First-principles data

ordered In0.75Al0.25Sb [Pm, #6], -1% [100] uniaxial strain by DFT (PBE) → volume 34.7 Å³ per atom
α-cristobalite germanium oxide [P41212, #92] by PBE+D3(BJ) → calculated smallest direct gap 3.134 eV [experiment: GeO2 (rutile, P42/mnm): band gap 4.68 eV (10 K, optical absorption)]
InGa2As2Sb [Imm2, #44], (001) plane strained biaxially by -2% by PET-OMat-S (machine-learned potential) → lowest optical phonon at the zone centre (negative if imaginary) 47.56 cm⁻¹
TiPI [P3m1, #156] by PBE+D3(BJ) (remark: without LO-TO splitting) → highest zone-center phonon frequency 357 cm⁻¹
HfSnS2Se2, 2D sheet, +2% in-plane uniaxial strain perpendicular to the shortest lattice vector by r2SCAN meta-GGA → energy relative to the unstrained cell 2.662 meV/atom, uniaxial stress, positive in tension 1.054 N/m
HfNbO4 [Pc, #7] by SevenNet-l3i5 (machine-learned potential) → lowest optical phonon at the zone centre (negative if imaginary) 70.79 cm⁻¹
LuSc2N3 [Immm], +0.8% uniaxial strain along [001] by MACE-MPA-0 (machine-learned potential) (remark: without LO-TO splitting) → highest zone-center phonon frequency 545 cm⁻¹
CoNi2Pd [I-4m2, #119] by PET-OMat-S (machine-learned potential) → formation energy 0.04 eV per atom
LiAl3 [I4/mmm, #139] by DFT (PBE) → bulk modulus 62 GPa
Mn3S2Se [I-4m2, #119], (001) plane strained biaxially by -2.4% by DFT (PBE) (remark: not the ground state) → lattice constant a 3.960 Å, lattice constant c 17.75 Å, density 3.673 g/cm³, mean distance to the nearest neighbour 2.453 Å, shortest distance from Se to its first shell of neighbours 2.546 Å, longest distance from Se to its first shell of neighbours 2.546 Å
Cu4BN2Cl [P4/mmm, #123] by MACE-MPA-0 (machine-learned potential) (remark: without LO-TO splitting) → highest zone-center phonon frequency 1396 cm⁻¹
LuYIn4Ga2 [Pmm2, #25], (001) plane strained biaxially by +3% by DFT (PBEsol) → volume 22.4 Å³ per atom